Computed values

We ran SevenNet-0 (machine-learned potential) on orthorhombic Pd₂NiZn [Pmm2, No. 25] (remark: without LO-TO splitting) and found that its maximum zone-center phonon frequency (no LO-TO splitting) is 212 cm-1. We ran PET-OMAD-S+D3(BJ) (machine-learned potential) on tetragonal TaSbO₅ [I4mm, No. 107] (remark: without LO-TO splitting) and found that its maximum zone-center phonon frequency (no LO-TO splitting) is 1002 cm-1. When cubic CdSc₂O₄ [Fd3̄m, No. 227] (lattice fixed to that of CdGa₂O₄) is calculated with GGA-PBEsol (remark: without LO-TO splitting), the maximum zone-center phonon frequency (no LO-TO splitting) is 734 cm-1. When monoclinic CoCu [C2/m, No. 12] is calculated with MACE-MPA-0 (machine-learned potential) (remark: without LO-TO splitting), the maximum zone-center phonon frequency (no LO-TO splitting) is 247 cm-1. We ran rVV10 on a two-dimensional (2D) nanosheet of GeSb₂S₂Te₂ (isotropic in-plane strain of -1.6%) (remark: without LO-TO splitting) and found that its maximum zone-center phonon frequency (no LO-TO splitting) is 242 cm-1. We ran SevenNet-l3i5 (machine-learned potential) on orthorhombic Sc₂InAlN₄ [Cmmm, No. 65] (remark: without LO-TO splitting) and found that its maximum zone-center phonon frequency (no LO-TO splitting) is 631 cm-1. We ran GGA-PBE on niningerite (MgS) (+1.5% (001) biaxial strain) (remark: without LO-TO splitting) and found that its maximum zone-center phonon frequency (no LO-TO splitting) is 250 cm-1. Experiment gives unstrained MgS (Fm-3m) a highest zone-centre phonon of 240 cm⁻¹ (infrared spectroscopy). When rhombohedral Zn₅SeTe₄ [R3m, No. 160] is calculated with Stillinger-Weber (force field) (remark: without LO-TO splitting), the maximum zone-center phonon frequency (no LO-TO splitting) is 305 cm-1. We ran DFT-LDA on alabandite (MnS) (P = 6 GPa) (remark: not the ground state; without LO-TO splitting) and found that its maximum zone-center phonon frequency (no LO-TO splitting) is 315 cm-1. As measured, MnS (rock salt, Fm-3m) at ambient pressure has a highest zone-centre phonon of 185 cm⁻¹ (infrared reflectance). We ran MACE-MPA-0 (machine-learned potential) on orthorhombic AgLiTa₂S₆ [Cmmm, No. 65] (remark: without LO-TO splitting) and found that its maximum zone-center phonon frequency (no LO-TO splitting) is 390 cm-1. When GaAlSb2 [P-4m2] (-3% biaxial strain in the (001) plane) is calculated with PET-OMAD-S (machine-learned potential) (remark: without LO-TO splitting), the maximum zone-center phonon frequency (no LO-TO splitting) is 334 cm-1. When rhombohedral LaAlH₆ [R3̄m, No. 166] is calculated with DFT-LDA (remark: without LO-TO splitting), the maximum zone-center phonon frequency (no LO-TO splitting) is 1635 cm-1. When orthorhombic SnSiO₄ [Pnc2, No. 30] is calculated with GGA-PBE (remark: without LO-TO splitting), the maximum zone-center phonon frequency (no LO-TO splitting) is 812 cm-1. We ran PET-OMat-S+D3(BJ) (machine-learned potential) on InN (sheared by +1.2% between the [0001] and [11̄00] axes) (remark: without LO-TO splitting) and found that its maximum zone-center phonon frequency (no LO-TO splitting) is 555 cm-1. In experiments on InN (F-43m), the highest zone-centre phonon is 457 cm⁻¹ (film, Raman scattering). When trigonal Zr₄Mo₂ON [P3̄m1, No. 164] is calculated with PET-MAD-S 1.6 (machine-learned potential) (remark: without LO-TO splitting), the maximum zone-center phonon frequency (no LO-TO splitting) is 448 cm-1. We ran MACE-MPA-0 (machine-learned potential) on a sheet of WMoSe4 (+1.5% uniaxial strain in its plane, at right angles to a shortest lattice vector) (remark: without LO-TO splitting) and found that its maximum zone-center phonon frequency (no LO-TO splitting) is 314 cm-1. We ran GGA-PBE on epsilon-In₂S₃ (+0.8% (0001) biaxial strain) (remark: without LO-TO splitting) and found that its maximum zone-center phonon frequency (no LO-TO splitting) is 313 cm-1. Experimentally, unstrained In2S3 (beta, I41/amd) has a highest zone-centre phonon of 368 cm⁻¹ (300 K, Raman). When CdZnTe2 [R3m] (-3.6% biaxial strain in the (0001) plane) is calculated with GGA-PBE (remark: without LO-TO splitting), the maximum zone-center phonon frequency (no LO-TO splitting) is 171 cm-1. We ran GGA-PBEsol on tetragonal Mg₃SSe₂ [I4̄m2, No. 119] (remark: without LO-TO splitting) and found that its maximum zone-center phonon frequency (no LO-TO splitting) is 350 cm-1. We ran GGA-PBEsol on orthorhombic HfGe₂SiO₈ [Cmm2, No. 35] (remark: without LO-TO splitting) and found that its maximum zone-center phonon frequency (no LO-TO splitting) is 855 cm-1. We ran PET-OMAD-S (machine-learned potential) on rhombohedral HfTa₄C₅ [R3̄m, No. 166] (remark: without LO-TO splitting) and found that its maximum zone-center phonon frequency (no LO-TO splitting) is 689 cm-1. We ran PET-MAD-S 1.6+D3(BJ) (machine-learned potential) on trigonal Ga₄TeSeS₂ [P3m1, No. 156] (-3% equibiaxial strain in (0001), other strain components zero) (remark: without LO-TO splitting) and found that its maximum zone-center phonon frequency (no LO-TO splitting) is 357 cm-1. We ran PET-OMAD-S (machine-learned potential) on tetragonal SnGeSi₁₄ [P4̄2m, No. 111] (remark: without LO-TO splitting) and found that its maximum zone-center phonon frequency (no LO-TO splitting) is 488 cm-1. We ran GFN1-xTB (tight binding) on cubic In₄As₃P [P4̄3m, No. 215] (+1.6% (001) biaxial strain) (remark: without LO-TO splitting) and found that its maximum zone-center phonon frequency (no LO-TO splitting) is 317 cm-1. When a two-dimensional (2D) nanosheet of PtS₂ is calculated with PET-OMAD-S (machine-learned potential) (remark: without LO-TO splitting), the maximum zone-center phonon frequency (no LO-TO splitting) is 329 cm-1. We ran PET-OMat-S (machine-learned potential) on trigonal Al₂AsSb [P3m1, No. 156] (-1% (0001) biaxial strain) (remark: without LO-TO splitting) and found that its maximum zone-center phonon frequency (no LO-TO splitting) is 346 cm-1. When monoclinic Ti₂CoNiSi₂ [P2₁/m, No. 11] is calculated with PET-OMat-S (machine-learned potential) (remark: without LO-TO splitting), the maximum zone-center phonon frequency (no LO-TO splitting) is 428 cm-1. We ran GGA-PBE on tetragonal MoC₂ [I4/mmm, No. 139] (remark: without LO-TO splitting) and found that its maximum zone-center phonon frequency (no LO-TO splitting) is 1307 cm-1. We ran MACE-MPA-0 (machine-learned potential) on MgGeO3 [C2/m] (remark: without LO-TO splitting) and found that its maximum zone-center phonon frequency (no LO-TO splitting) is 789 cm-1. In experiments on MgGeO3 (R-3), the highest zone-centre phonon is 722 cm⁻¹ (powder, Raman and infrared spectroscopy). We ran GGA-PBE on tetragonal LaAlSi [I4₁md, No. 109] (+2% (001) biaxial strain) (remark: without LO-TO splitting) and found that its maximum zone-center phonon frequency (no LO-TO splitting) is 415 cm-1. In the lab, unstrained LaAlSi (body-centered tetragonal, LaPtGe-type, I41md) shows a highest zone-centre phonon of 422 cm⁻¹ (single crystal, 300 K, polarized Raman spectroscopy). When Cs2CuAlCl6 [P4/mmm] is calculated with PET-OMAD-S (machine-learned potential) (remark: without LO-TO splitting), the maximum zone-center phonon frequency (no LO-TO splitting) is 461 cm-1. When trigonal In₆P₅As [P3m1, No. 156] is calculated with GFN1-xTB (tight binding) (remark: without LO-TO splitting), the maximum zone-center phonon frequency (no LO-TO splitting) is 350 cm-1.